Simulation summary

compound  symmetry  theory  volume [Å^3/atom]  experiment
Pr₅Ge₃O₁₃  P6₃/m  HSE06  15  -
Rb2S3  Cmc21  r2SCAN+rVV10  29  volume 30.28 Å³/atom (diffraction)
Na₂ZnSe₂  Ibam  r2SCAN+rVV10  23  -
Nb8Rh23Bi  P4/mmm  r2SCAN  15  -